DFT results

Crystal; Symmetry; Case; Method; Remark; Result; measured
Ge2H2Cl4; P2_1/c; -; OFR2; -; calculated VBM–CBM gap 4.14 eV; -
Hg3SnS4; P-43m; +2% biaxial strain in the (001) plane; PBEsol; -; "energy relative to the unstrained structure 2.120 meV/atom; average in-plane stress (σxx + σyy)/2 (tensile > 0) 0.627 GPa"; -
Al5P4Sb; R3m; -; PBEsol; -; V/N 22.0 Å³ per atom; -
ordered In0.25Al0.75As; Fmmm; -; PBEsol; -; V/N 19.4 Å³ per atom; -
CuV3N; Pm-3m; -; HSE06; -; formation energy -0.49 eV/atom; -
CrCl3; Pm-3m; on the lattice of MoCl3; PBEsol+SOC; -; net magnetization 0.75 Bohr magnetons per atom; unstrained CrCl3 (rhombohedral low-temperature phase, R-3): saturation moment per atom = 0.75 μB (in a saturating field, 2 K, magnetization)
Al2Rh2Si; P-3m1; -; PBEsol; -; V/N 14.7 Å³ per atom; -
Sn2NiU; P4/nmm; -; r²SCAN+SOC; not the ground state; "average DOS within approximately ±0.2 eV of the Fermi level 0.863 states/eV per atom; largest atomic spin magnetic moment 2.147 Bohr magnetons; maximum magnitude of the site-projected orbital moment 1.172 Bohr magnetons"; -
CS2 (carbon bisulfide); R-3m; -; r²SCAN+D3(BJ); doubtful; me* 1.62 mₑ; -
ScCsTe2; P6_3/mmc; -; PBEsol; -; calculated smallest valence-to-conduction band gap at the same k-point 1.282 eV; -
Sc2Ni4AlSi3; P-4m2; -; PET-OMat-S (machine-learned potential); -; formation energy -0.76 eV/atom; -
WK4O5; I4; +1% biaxial strain in the (110) plane; LDA; -; me* 0.66 mₑ; -
Co3SiTe4; I-42m; -; PBEsol; -; "ρ_calc 6.486 g cm⁻³; average nearest-neighbour interatomic distance 2.438 Å; cell length a 5.664 Å; c lattice constant 11.42 Å; average distance from the Co site to its 4 nearest neighbors 2.414 Å"; -
PbRuNbLi; F-43m; -; LDA; -; bulk modulus 165 GPa; -
WCo2Ni2Al5; R3m; -; LDA; doubtful: it includes the strain energy of another functional's geometry; formation energy -0.41 eV/atom; -
AsS (arsenic(II) sulfide); C2/c; at 3 GPa; rev-vdW-DF2; -; V/N 21.5 Å³ per atom; AsS (C2/c) at ambient pressure: volume = 25.36 Å³/atom (diffraction)